compound & space group & case & theory & remark & result & experiment \\
\hline
rock-salt NbC & Fm-3m & - & DFT (PBE) & - & density of states at the Fermi level 0.376 states/eV per atom; mean Fermi speed 8.018 10⁵ m/s & - \\
Ge2VPS5 & P3m1 & - & DFT-LDA & - & density of states at the Fermi level 0.668 states/eV per atom; spin polarization near the Fermi level 69.37 %; largest local spin magnetic moment μ_spin 1.707 μ_B & - \\
Pt2GeSi & Pmn21 & (010)-plane biaxial strain: +2% & r²SCAN+SOC & - & density of states at the Fermi level 0.228 states/eV per atom & - \\
InBi & Pmmn & - & r²SCAN+D4 & - & density of states at the Fermi level 0.409 states/eV per atom & - \\
NiZnSn2 & P-3m1 & (0001)-plane biaxial strain: -1% & DFT (PBE) & - & density of states at the Fermi level 0.416 states/eV per atom; mean Fermi speed 8.476 10⁵ m/s; strain energy 2.041 meV per atom; mean biaxial stress (tension positive) -1.585 GPa & - \\
RuSi2 & Fm-3m & in the CoSi2 lattice & PW91 & - & density of states at the Fermi level 0.703 states/eV per atom & - \\
WGeSi & I4mm & - & vdW-DF-cx & - & density of states at the Fermi level 0.142 states/eV per atom & - \\
SnGe & R-3m & - & DFT (PBE) & - & density of states at the Fermi level 0.176 states/eV per atom & - \\
TlP & - & sheet & DFT (PBE) & - & density of states at the Fermi level 0.452 states/eV per atom & - \\
1T-NbTe2 & P-3m1 & - & DFT-LDA & - & density of states at the Fermi level 0.658 states/eV per atom; mean Fermi speed 4.698 10⁵ m/s & - \\
LaAgO2 & P-6m2 & (0001)-plane biaxial strain: -1.5% & DFT (PBE) & - & density of states at the Fermi level 0.036 states/eV per atom; strain energy 3.695 meV per atom; mean biaxial stress (tension positive) -2.176 GPa & - \\
SnCl3 & P-31m & - & vdW-DF-C09 & - & density of states at the Fermi level 1.018 states/eV per atom & - \\
TiMoS4 & P-6m2 & under 0.5 GPa pressure & optB88-vdW & - & density of states at the Fermi level 0.201 states/eV per atom & - \\
Ti2CGe MAX phase & P63/mmc & -2.25% uniaxial strain along [0001], other dimensions held & DFT (PBE) & doubtful & density of states at the Fermi level 0.390 states/eV per atom & - \\
SiTi & Fm-3m & (001)-plane biaxial strain: -1.5% & DFT-LDA & - & density of states at the Fermi level 0.280 states/eV per atom; mean Fermi speed 3.417 10⁵ m/s; strain energy 7.561 meV per atom; mean biaxial stress (tension positive) -5.414 GPa & - \\
Ni & P63/mmc & started as P63/mmc & DFT-LDA & - & density of states at the Fermi level 1.883 states/eV per atom; mean Fermi speed 2.032 10⁵ m/s; spin polarization near the Fermi level -80.48 %; largest local spin magnetic moment μ_spin 0.625 μ_B & Ni (Fm-3m): ordered moment 0.62 μB (for Ni, neutron scattering) \\